Q: What does HSE06 hybrid DFT give for the (112̄0) surface of TiRhZn in P3̄m1 (8.7 Å thick layer)?
A: The N(E) within ~0.2 eV of EF is 0.463 states/eV per atom.

Q: What does r2SCAN meta-GGA give for a (010) film of BaAg (~10 Å thick, outermost Ag replaced by Au)?
A: The N(E) within ~0.2 eV of EF is 0.664 states/eV per atom.

Q: What does r2SCAN+SOC give for the (110) surface of Sc₂ZrPd in P4/mmm (11.6 Å thick layer)?
A: The N(E) within ~0.2 eV of EF is 1.094 states/eV per atom.

Q: What does r2SCAN+SOC give for BaIr₂GaSn in P4/nmm?
A: The N(E) within ~0.2 eV of EF is 0.440 states/eV per atom.

Task: estimate the HSE06 hybrid DFT result for the (100) surface of orthorhombic SrCuO₂ (3.6 Å thick layer).
Answer: N(E) within ~0.2 eV of EF 0.234 states/eV per atom

Q: What does DFT-LDA give for the (100) surface of MgIrP in Pnma (12.7 Å thick layer) (remark: doubtful)?
A: The N(E) within ~0.2 eV of EF is 0.408 states/eV per atom.

Task: estimate the SCAN+rVV10 result for the (110) surface of IrCoGe₂ in Fm3̄m (8.5 Å thick layer).
Answer: N(E) within ~0.2 eV of EF 0.476 states/eV per atom and maximum spin magnetic moment on a single atom 1.600 Bohr magnetons

Task: estimate the r2SCAN+D3(BJ)-ATM result for the (101̄1) surface of hcp ruthenium (10.2 Å thick layer).
Answer: N(E) within ~0.2 eV of EF 1.016 states/eV per atom

Q: What does HSE06 hybrid DFT give for a (110) film of PdNi₂Zn₃ (~8 Å thick, outermost Ni replaced by Pt) (remark: doubtful)?
A: The N(E) within ~0.2 eV of EF is 0.401 states/eV per atom.

Task: estimate the optB86b-vdW result for the (110) surface of SrRh₂SiGe in P4/nmm (4.2 Å thick layer) (remark: doubtful).
Answer: N(E) within ~0.2 eV of EF 0.583 states/eV per atom

Task: estimate the HISS result for ErTiGe in P4/nmm.
Answer: N(E) within ~0.2 eV of EF 1.125 states/eV per atom, spin polarisation near the Fermi level -89.42 % and maximum spin magnetic moment on a single atom 2.312 Bohr magnetons
Experiment gives it an ordered moment of 8.6 μB (for Er, give or take 0.2, at 2 K, by neutron diffraction, on a powder).

Task: estimate the HSE06 hybrid DFT result for the (010) surface of Sc5ZrSb6 in C2/m (12.3 Å film).
Answer: N(E) within ~0.2 eV of EF 0.282 states/eV per atom

Task: estimate the HSE06 hybrid DFT result for a (001) film of Au₅Ag₆Ga (thickness ≈ 12 Å, indexed as {110} in the underlying tetragonal cell) (remark: doubtful).
Answer: N(E) within ~0.2 eV of EF 0.279 states/eV per atom

Q: What does DFT (PBEsol) give for a (111) film of CmPd₃ (~7 Å thick, outermost Cm replaced by Pb) (remark: doubtful)?
A: The N(E) within ~0.2 eV of EF is 0.444 states/eV per atom.

Q: What does PBEsol+SOC give for SrCaPtAl in R3m?
A: The N(E) within ~0.2 eV of EF is 0.790 states/eV per atom and the avg. Fermi velocity vF is 4.089 10⁵ m/s.

Q: What does DFT (PBEsol) give for the (110) surface of ordered IrIn₀.₂Al₀.₈ in P4/mmm (8.4 Å thick layer)?
A: The N(E) within ~0.2 eV of EF is 0.457 states/eV per atom.